First-principles data

| formula | space group | system | method | remark | result | experiment |
|---|---|---|---|---|---|---|
| SrCa5Te6 | C2/m | - | HSE06 | doubtful | electron effective mass m* 0.34 m0 | - |
| tetragonal Mg₂HgZn₂S₅ | I4̄m2, tetragonal | on the lattice of Mg2HgZn2Se5 | PBEsol | - | hole conductivity effective mass (directional harmonic mean) 0.480 m0 | - |
| monoclinic Co₃IrGe₄ | C2/m, monoclinic | - | HSE12s | - | electronic density of states near the Fermi level (within about 0.2 eV) 0.253 states/eV per atom | - |
| GeSi5 | P-3m1 | -1% uniaxial strain along [0001] | HSE06@PBE | - | calculated bandgap energy 0.94 eV | - |
| monoclinic C₄H₄O₂ | P2₁, monoclinic | - | r²SCAN+rVV10 | - | mean atomic volume 9.3 A^3/atom | volume 10.37 Å³/atom (118 K, diffraction) |
| tetragonal HgZn₆Te₇ | I4̄m2, tetragonal | - | Stillinger-Weber (force field) | without LO-TO splitting | highest phonon wavenumber at q = 0 (without LO–TO splitting) 277 cm⁻¹ | - |
| rhombohedral LiGaMn₂O₆ | R3, rhombohedral | spins ferromagnetic | WC | doubtful: it includes the strain energy of another functional's geometry | ΔHf -1.88 eV/atom | - |
| triclinic BaCa₅Ir₂O₁₂ | P1, triclinic | - | r2SCAN | doubtful | electron effective mass m* 1.45 m0 | - |